Simulation summary

Task: estimate the r2SCAN meta-GGA result for NaInSnO4 (No. 82) (fixed NaInGeO4 cell).
Answer: computed smallest direct gap 2.465 eV

Q: What does r2SCAN meta-GGA give for In4BP5 (No. 119) (remark: doubtful)?
A: The electron effective mass is 0.16 electron masses.

Q: What does DFT-LDA give for TaPt (No. 123)?
A: The lowest optical phonon at the zone centre (negative if imaginary) is 120.9 cm⁻¹.

Task: estimate the PET-OMat-S+D3(BJ) (machine-learned potential) result for In4PAsSb2 (No. 160) (remark: metallic, and in good metals electrons carry most of the heat; the lattice part leaves out scattering by electrons, so may be too high).
Answer: lowest optical phonon at the zone centre (negative if imaginary) 22.82 cm⁻¹, mean lattice thermal conductivity at 300 K 5.356 W/(m K), lattice thermal conductivity across the c axis at 300 K 6.061 W/(m K), lattice thermal conductivity along the c axis at 300 K 3.947 W/(m K) and mean lattice thermal conductivity at 300 K with a single isotope of each element 5.367 W/(m K)

Q: What does SOGGA give for Ir2Ni4In2BC (No. 139)?
A: The formation energy is -0.11 eV per atom.

Task: estimate the MACE-MPA-0 (machine-learned potential) result for ScZrRuCu (No. 216).
Answer: volume 17.2 Å³ per atom

Q: What does DFT-LDA give for xenotime YPO4 (I41/amd)?
A: The formation energy is -3.44 eV per atom.

Q: What does MACE-MPA-0 (machine-learned potential) give for ZrRh3B (No. 221)?
A: The volume is 14.1 Å³ per atom.

Task: estimate the r2SCAN+SOC result for MgCd7SSe7 (P3m1) (-1.5% biaxial strain in the (0001) plane, other dimensions held).
Answer: energy relative to the unstrained cell 4.784 meV/atom and mean in-plane stress, positive in tension -1.875 GPa

Q: What does MACE-MPA-0 (machine-learned potential) give for ZnV2O6 (No. 38) (-1% isotropic strain within the (001) plane)?
A: The energy relative to the unstrained cell is 1.496 meV/atom and the mean in-plane stress, positive in tension is -1.518 GPa.

Q: What does HSE06 hybrid DFT give for Sn2PbSi (No. 156) (under 1.5 GPa pressure)?
A: The volume is 31.4 Å³ per atom.

Q: What does DFT (PBEsol) give for Ti3Ir2CoAl3 (No. 189)?
A: The magnetic moment is 0.03 μB per atom.

Q: What does TASK give for LiIn3As2Te2 (No. 115)?
A: The electron effective mass is 0.12 electron masses.

Q: What does PET-MAD-S 1.6 (machine-learned potential) give for KAgHfF6 (No. 149)?
A: The formation energy is -3.23 eV per atom.

Q: What does PET-OMat-S (machine-learned potential) give for Lu4Pd3PtBi4 (No. 215)?
A: The longitudinal speed of sound in a polycrystal is 3.427 km/s, the transverse speed of sound in a polycrystal is 1.852 km/s and the elastic Debye temperature is 211.5 K.

Task: estimate the MACE-MPA-0 (machine-learned potential) result for TiAg3 (No. 194) ((0001) biaxial strain, ε_∥ = +2%, ε_⊥ = 0) (remark: without LO-TO splitting).
Answer: highest zone-center phonon 177 cm⁻¹

Q: What does r2SCAN meta-GGA give for In4GaP5 (No. 160) (fixed In4GaAs5 cell)?
A: The mean distance to the nearest neighbour is 2.580 Å and the mean distance from the P site to its 4 nearest neighbours is 2.610 Å.

Q: What does SCAN+rVV10 give for LaScO2Te (No. 107)?
A: The hole mass (harmonic mean over directions) is 0.487 m_e.

Q: What does SevenNet-l3i5 (machine-learned potential) give for ZrCuIn (No. 186) (remark: doubtful: it relaxed to a cell whose proportions differ from the given one's by over 8%)?
A: The lowest optical phonon at the zone centre (negative if imaginary) is 77.00 cm⁻¹.

Task: estimate the DFT (PBEsol) result for NbRuRhPt (No. 47).
Answer: computed band gap 0.00 eV

Task: estimate the r2SCAN meta-GGA result for BiGaF6 (No. 148) (+0.5% isotropic strain within the (11-20) plane).
Answer: energy relative to the unstrained cell 0.134 meV/atom and mean in-plane stress, positive in tension 0.339 GPa

Q: What does MACE-MPA-0 (machine-learned potential) give for Pt2NiGa (P4/mmm)?
A: The shear modulus (Hill average) is 72.95 GPa, the Young's modulus (Hill average) is 194.9 GPa, the elastic constant C11 is 277.9 GPa, the elastic constant C12 is 172.0 GPa, the elastic constant C13 is 161.5 GPa and the elastic constant C33 is 244.3 GPa.

Experimentally, CuAlS2 (I-42d) has a highest zone-centre phonon of 446 cm⁻¹ (single crystal, 300 K, Raman scattering).
Q: What does DFT-LDA give for chalcopyrite CuAlS2 (remark: without LO-TO splitting)?
A: The highest zone-center phonon is 445 cm⁻¹.

Task: estimate the r2SCAN meta-GGA result for HfNbF6 (No. 225) (remark: doubtful: a missing or small moment may come from starting with too little spin, or none).
Answer: lowest optical phonon at the zone centre (negative if imaginary) 66.23 cm⁻¹